First-principles data

Formula  Space group  Case  Method  Remark  Result  expt.
LaPd9In2  P4/mmm  Mg substituting for In, 1 in 4  DFT-PBEsol  -  density of states within about 0.4 eV of the Fermi energy 0.704 states/eV per atom  -
rhombohedral Bi₂Rh₃S₂  No. 166  Al(Rh) defect, 1-in-12 replacement  DFT (r2SCAN)  -  density of states within about 0.4 eV of the Fermi energy 0.433 states/eV per atom  -
cubic CuInSn  No. 216  Ga(In) defect, Ga doping level: 25%  hybrid DFT (HSE06)  doubtful  density of states within about 0.4 eV of the Fermi energy 0.286 states/eV per atom  -
cubic BIr₆Ti₂  No. 225  -  r2SCAN-L  -  density of states within about 0.4 eV of the Fermi energy 0.418 states/eV per atom  -
trigonal Hf₃Se₄Te₄Ti  No. 156  -  r2SCAN+SOC  -  density of states within about 0.4 eV of the Fermi energy 0.311 states/eV per atom  -
monoclinic C₈Hf₇Ti  No. 12  Sc(Hf) defect (site 4 of 4), 1-in-14 replacement  DFT (r2SCAN)  -  density of states within about 0.4 eV of the Fermi energy 0.151 states/eV per atom  -
trigonal Hf₂N₄TiZr  No. 156  S(N) defect (next to 6 Hf), 1-in-16 replacement  rev-vdW-DF2  -  density of states within about 0.4 eV of the Fermi energy 0.312 states/eV per atom  -
monoclinic Al₆Ru₅  No. 12  neutral Ruᵢ defect, cell size N_atoms = 33  DFT (r2SCAN)  -  density of states within about 0.4 eV of the Fermi energy 0.690 states/eV per atom  -
trigonal Cu₂IrMg₃  No. 164  neutral Cu(Mg) defect (next to 5 Cu and 3 Ir), cell size N_atoms = 48  DFT (r2SCAN)  -  density of states within about 0.4 eV of the Fermi energy 0.305 states/eV per atom  -
MnCo2Ge  Fm-3m  -  HISS  -  density of states within about 0.4 eV of the Fermi energy 0.474 states/eV per atom; spin polarization near E_F -41.89 %; maximum atom-resolved spin moment 3.756 Bohr magnetons  ordered moment 3.61 μB (for Mn, spin moment, neutron scattering)
trigonal AlCNbW  No. 164  neutral Al(Nb) defect, cell size N_atoms = 32  hybrid DFT (HSE06)  -  density of states within about 0.4 eV of the Fermi energy 0.303 states/eV per atom  -
orthorhombic Cu₂MgO₃  No. 59  Bi(Cu) defect, Bi doping level: 25%  DFT-PBEsol  -  density of states within about 0.4 eV of the Fermi energy 0.342 states/eV per atom  -
triclinic Ba₈CaSr₂  No. 2  neutral Vac(Ba) defect (next to 7 Ba and 1 Sr), cell size N_atoms = 33  DFT-PBEsol  -  density of states within about 0.4 eV of the Fermi energy 1.508 states/eV per atom  -
MnCu2Al Heusler alloy  Fm-3m  -  hybrid DFT (HSE06)  -  density of states within about 0.4 eV of the Fermi energy 0.268 states/eV per atom; spin polarization near E_F -17.99 %; maximum atom-resolved spin moment 4.243 Bohr magnetons  ordered moment 3.7 μB (for Mn, 77 K, neutron diffraction)
rhombohedral Rh₃Ta  No. 166  -  HISS  -  density of states within about 0.4 eV of the Fermi energy 0.326 states/eV per atom  -
Y3Pd8Cu  Cm  -  r2SCAN+SOC  -  density of states within about 0.4 eV of the Fermi energy 0.492 states/eV per atom  -
tetragonal AuSb₂Sn₃  No. 139  Mg(Sn) defect (next to 4 Au and 2 Sb), 1-in-15 replacement  hybrid DFT (HSE06)  -  density of states within about 0.4 eV of the Fermi energy 0.390 states/eV per atom  -
tetragonal Co₄GePtRu₂Si₄  No. 107  -  TASK  -  density of states within about 0.4 eV of the Fermi energy 0.424 states/eV per atom; spin polarization near E_F -4.58 %; maximum atom-resolved spin moment 0.977 Bohr magnetons  -
trigonal MoN₄Ta₂W  No. 156  neutral W(Ta) defect (site 2 of 2), cell size N_atoms = 32  DFT (r2SCAN)  doubtful: the cells may differ in a second way, such as a distortion that only some of them made, so their differences needn't come from the stated change  density of states within about 0.4 eV of the Fermi energy 0.276 states/eV per atom  -
Y5Ge3  Fmmm  -  DFT (r2SCAN)  -  density of states within about 0.4 eV of the Fermi energy 0.881 states/eV per atom  -
tetragonal AgAu₅Ga₂  No. 140  Cu(Ag) defect, 1-in-4 replacement  DFT-PBEsol  -  density of states within about 0.4 eV of the Fermi energy 0.243 states/eV per atom  -
tetragonal GeSc₂  No. 129  Bi(Ge) defect, 1-in-8 replacement  hybrid DFT (HSE06)  -  density of states within about 0.4 eV of the Fermi energy 0.429 states/eV per atom  -
monoclinic BBa₂Ir₂Sn₂  No. 12  Ni(Ir) defect, 1-in-8 replacement  DFT-PBEsol  -  density of states within about 0.4 eV of the Fermi energy 0.470 states/eV per atom  -
rhombohedral Ge₄Ni₂Pd  No. 166  -  DFT-PBEsol  -  density of states within about 0.4 eV of the Fermi energy 0.355 states/eV per atom  -
Co2PtNi3  Amm2  -  DFT-PBEsol  -  density of states within about 0.4 eV of the Fermi energy 1.209 states/eV per atom; spin polarization near E_F -64.70 %; maximum atom-resolved spin moment 1.836 Bohr magnetons  -
cubic AsCu₃S₄  No. 215  Co(As) defect, 1-in-4 replacement  DFT (r2SCAN)  -  density of states within about 0.4 eV of the Fermi energy 0.429 states/eV per atom  -
tetragonal CoFe₄Ge₂Ir  No. 115  As(Ge) defect, 1-in-8 replacement  DFT (r2SCAN)  -  density of states within about 0.4 eV of the Fermi energy 0.537 states/eV per atom; spin polarization near E_F -23.17 %; maximum atom-resolved spin moment 2.960 Bohr magnetons  -
Zr3SSe4Te  P3m1  neutral Se-on-Te antisite, 36-atom cell  MS0  -  density of states within about 0.4 eV of the Fermi energy 0.125 states/eV per atom  -
rhombohedral Pd₂Se₃  No. 167  -  DFT (r2SCAN)  -  density of states within about 0.4 eV of the Fermi energy 0.475 states/eV per atom  -
tetragonal In₁₂ScSr₃  No. 123  neutral In(Sr) defect (site 1 of 2), cell size N_atoms = 32  DFT-PBEsol  -  density of states within about 0.4 eV of the Fermi energy 0.497 states/eV per atom  -
HfRuNiSi2  I-4m2  neutral Ni-on-Hf antisite, 25-atom cell  hybrid DFT (HSE06)  -  density of states within about 0.4 eV of the Fermi energy 0.312 states/eV per atom  -
trigonal CGe₂Si₅  No. 156  neutral Ge(Si) defect (site 2 of 5), cell size N_atoms = 32  DFT (r2SCAN)  -  density of states within about 0.4 eV of the Fermi energy 0.067 states/eV per atom  -